Simulation summary

cubic PdFe in Pm-3m, on the lattice of CoFe
functional: GGA-PBEsol
maximum site-projected spin moment: 2.689 μB
measured: unstrained PdFe (CuAuI type, P4/mmm): ordered moment 2.85 μB (for Fe)

monoclinic H2MnO2 in C2/m
functional: r2SCAN+rVV10
maximum site-projected spin moment: 4.247 μB
measured: H2MnO2 (trigonal, P-3m1): ordered moment 4.9 μB (for Mn, 4.2 K)

MnTe in Fm-3m, spins alternating (111) planes
functional: PW91
maximum site-projected spin moment: 4.004 μB
measured: MnTe (NiAs type, P63/mmc): ordered moment 5 μB (for Mn)

monoclinic LiCoF4 in P21/c, spins ferromagnetic
functional: HSEsol
maximum site-projected spin moment: 3.309 μB
measured: LiCoF4 (P21/c): ordered moment 3.62 μB (for Co, 2 K, neutron powder diffraction)

orthorhombic Ba4AlFeNb2O12 in Amm2, +1.5% uniaxial strain along [010]
functional: PBEsol+U
maximum site-projected spin moment: 4.220 μB

orthorhombic CdCr2As2O10 in Fddd
functional: r²SCAN
maximum site-projected spin moment: 2.340 μB

KNiMo2O8 in P-3m1
functional: PBE+U
maximum site-projected spin moment: 1.720 μB

monoclinic CoCl2 in C2/m
functional: HSEsol
maximum site-projected spin moment: 2.679 μB
measured: CoCl2 (rhombohedral, R-3m): ordered moment 3.1 μB (for Co, neutron diffraction)